{"compound": "B2AlNP2", "space_group": "Imm2", "method": "GGA-PBEsol", "volume [Å³ per atom]": 11}
{"compound": "B2AsSb", "space_group": "R3m", "system": "+1.5% uniaxial strain along [0001]", "method": "r²SCAN", "calculated band gap [eV]": 0.8}
{"compound": "rocksalt CdO", "system": "at 8 GPa", "method": "GGA-PBEsol", "lattice constant a [Å]": 4.631, "density [g/cm³]": 8.586, "mean distance to the nearest neighbour [Å]": 2.316, "shortest distance from Cd to its first shell of neighbours [Å]": 2.316, "longest distance from Cd to its first shell of neighbours [Å]": 2.316, "change in volume [%]": -4.752, "experiment": "CdO (Fm-3m) at ambient pressure: a = 4.7 Å; CdO (rock-salt, Fm-3m) at ambient pressure: density = 8.15 g/cm³"}
{"compound": "Mo3ZrN4", "space_group": "P-6m2", "method": "r²SCAN", "density of states within about 0.2 eV of the Fermi level [states/eV per atom]": 0.410, "shear modulus (Hill average) [GPa]": 145.1, "Young's modulus (Hill average) [GPa]": 378.6, "elastic constant C11 [GPa]": 554.1, "elastic constant C12 [GPa]": 212.7, "elastic constant C13 [GPa]": 207.4}
{"compound": "Al3BN4", "space_group": "P63mc", "method": "PET-OMat-S (machine-learned potential)", "energy of mixing from AlN and BN in the P63mc structure [meV/atom]": 169.0}
{"compound": "TiWC", "space_group": "I-4m2", "method": "PW91", "density of states within about 0.2 eV of the Fermi level [states/eV per atom]": 0.571}
{"compound": "body-centered cubic Li", "system": "-4.5% biaxial strain in the (001) plane", "method": "GGA-PBEsol", "density of states within about 0.2 eV of the Fermi level [states/eV per atom]": 0.493, "mean Fermi velocity [10⁵ m/s]": 8.133, "Drude plasma energy (mean over directions) [eV]": 6.669, "Drude plasma energy (in the basal plane) [eV]": 6.690, "Drude plasma energy (along c) [eV]": 6.628, "resistivity times mean free path, ρλ (mean over directions) [10⁻¹⁶ Ω m²]": 9.436, "experiment": "unstrained Li (Im-3m): plasma energy = 6.4 eV (by fitting optical data), plasma energy = 6.4 eV (Drude fit to optical data)"}
{"compound": "TlBiSe2", "space_group": "R-3m", "method": "PET-OMAD-S (machine-learned potential)", "bulk modulus [GPa]": 39, "experiment": "bulk modulus = 35.1 GPa (powder, equation of state under pressure)"}
{"compound": "HfTi2C3", "space_group": "I4/mmm", "method": "GGA-PBEsol", "volume [Å³ per atom]": 11}
{"compound": "alpha-Ti", "space_group": "P63/mmc", "system": "at 9 GPa", "method": "GGA-PBEsol", "phonon-limited resistivity at 300 K [μΩ cm]": 46, "experiment": "Ti (α, hcp, P63/mmc) at ambient pressure: resistivity = 42 μΩ cm (293 K)"}
{"compound": "AgCuAl2", "space_group": "Fm-3m", "method": "GGA-PBE", "lowest optical phonon at the zone centre (negative if imaginary) [cm⁻¹]": 86.85}
{"compound": "3C-SiC", "space_group": "F-43m", "system": "+1.6% uniaxial strain along [110]", "method": "GGA-PBEsol", "remark": "doubtful: differences from other cells or methods may come from unequal k-meshes, smearings or other settings", "electron effective mass [electron masses]": 0.29, "experiment": "unstrained SiC (zincblende, F-43m): electron mass = 0.31 m_e"}
{"compound": "vacancy-ordered double perovskite Cs2SnCl6", "space_group": "Fm-3m", "method": "LDA", "remark": "doubtful: it includes the strain energy of another functional's geometry", "formation energy [eV per atom]": -1.7}
{"compound": "NaCl-type SrTe", "method": "PET-OMat-S (machine-learned potential)", "volume [Å³ per atom]": 38}
{"compound": "Ga2AlP2N", "space_group": "Cm", "method": "GGA-PBEsol", "volume [Å³ per atom]": 17}
{"compound": "fcc Cu", "system": "-1.6% biaxial strain in the (001) plane", "method": "GGA-PBEsol", "resistivity from phonons at 300 K (in the basal plane) [μΩ cm]": 1.636, "resistivity from phonons at 300 K (along c) [μΩ cm]": 1.627, "electron-phonon coupling constant λ": 0.117, "electrons' mean free path at 300 K [nm]": 41.01, "experiment": "unstrained Cu (Fm-3m): resistivity = 1.724 μΩ cm (293 K), electron–phonon coupling constant = 0.08 (femtosecond pump-probe reflectivity); unstrained Cu (fcc, Fm-3m): resistivity = 1.72 μΩ cm (293 K)"}
{"compound": "BaMg2Sb2", "space_group": "C2/m", "method": "PET-OMAD-S (machine-learned potential)", "bulk modulus [GPa]": 37}
{"compound": "VWN", "space_group": "P4/nmm", "method": "GGA-PBEsol", "bulk modulus [GPa]": 325}
{"compound": "alpha-Sn", "space_group": "Fd-3m", "system": "at 6 GPa", "method": "GGA-PBE", "volume [Å³ per atom]": 33, "experiment": "Sn (Fd-3m) at ambient pressure: volume = 34.19 Å³/atom (diffraction)"}
{"compound": "WTaN2", "space_group": "P3m1", "method": "GGA-PBEsol", "formation energy [eV per atom]": -0.5}
{"compound": "B1 NbC", "system": "+1.6% biaxial strain in the (111) plane, other dimensions held", "method": "GGA-PBEsol", "remark": "without LO-TO splitting", "highest zone-center phonon [cm⁻¹]": 508, "experiment": "unstrained NbC (Fm-3m): zone-centre TO phonon = 17 THz (zone-centre optical mode, TO and LO not distinguished)"}
{"compound": "LaB6", "space_group": "Pm-3m", "method": "GGA-PBE", "density of states within about 0.2 eV of the Fermi level [states/eV per atom]": 0.133}
{"compound": "ordered ScAs0.5P0.5", "space_group": "P4/mmm", "method": "PET-OMAD-S (machine-learned potential)", "bulk modulus [GPa]": 90}
{"compound": "Ru3Al", "space_group": "Fm-3m", "method": "GGA-PBEsol", "density of states within about 0.2 eV of the Fermi level [states/eV per atom]": 0.959, "mean Fermi velocity [10⁵ m/s]": 2.193, "spin polarisation near the Fermi level [%]": -3.29, "largest spin moment on one atom [μB]": 0.832}
{"compound": "vacancy-ordered double perovskite Rb2SnCl6", "method": "PET-OMAD-S (machine-learned potential)", "volume [Å³ per atom]": 29, "experiment": "volume = 28.94 Å³/atom (diffraction)"}
{"compound": "NaNCO", "space_group": "R3m", "method": "SevenNet-l3i5 (machine-learned potential)", "volume [Å³ per atom]": 15, "experiment": "volume = 13.93 Å³/atom (diffraction)"}
{"compound": "rocksalt SnAs", "space_group": "Fm-3m", "system": "at 3 GPa", "method": "r²SCAN", "volume [Å³ per atom]": 23}
{"compound": "CuAu-ordered GaAlN2", "space_group": "P-4m2", "method": "GGA-PBEsol", "hole mass (harmonic mean over directions) [m_e]": 0.511}
{"compound": "B1 SrO", "method": "GGA-PBE", "hole mass (harmonic mean over directions) [m_e]": 0.862, "shear modulus (Hill average) [GPa]": 55.47, "Young's modulus (Hill average) [GPa]": 136.7, "elastic constant C11 [GPa]": 161.2, "elastic constant C12 [GPa]": 46.94, "experiment": "shear modulus = 58.7 GPa, Young's modulus = 143 GPa (cubic, polycrystal, 293 K), C11 = 170 GPa (rocksalt), C12 = 43.5 GPa (rock salt, single crystal)"}
{"compound": "Be", "space_group": "P63/mmc", "system": "+0.75% biaxial strain in the (10-10) plane", "method": "GGA-PBE", "volume [Å³ per atom]": 8, "experiment": "unstrained Be (P63/mmc): volume = 8.11 Å³/atom (diffraction)"}
{"compound": "Cd2TeSe", "space_group": "P-4m2", "method": "PET-OMAD-S (machine-learned potential)", "shear modulus (Hill average) [GPa]": 13.66, "Young's modulus (Hill average) [GPa]": 37.21, "highest zone-centre vibration of the computed cell [cm⁻¹]": 172.6, "energy of mixing from CdTe and CdSe in the F-43m structure [meV/atom]": 14.38, "Poisson's ratio (Hill average)": 0.362, "longitudinal speed of sound in a polycrystal [km/s]": 3.311}
{"compound": "SiSn", "space_group": "P-6m2", "system": "-1.6% biaxial strain in the (0001) plane", "method": "PET-OMat-S+D3(BJ) (machine-learned potential)", "energy relative to the unstrained cell [meV/atom]": 6.306, "mean in-plane stress, positive in tension [GPa]": -2.386}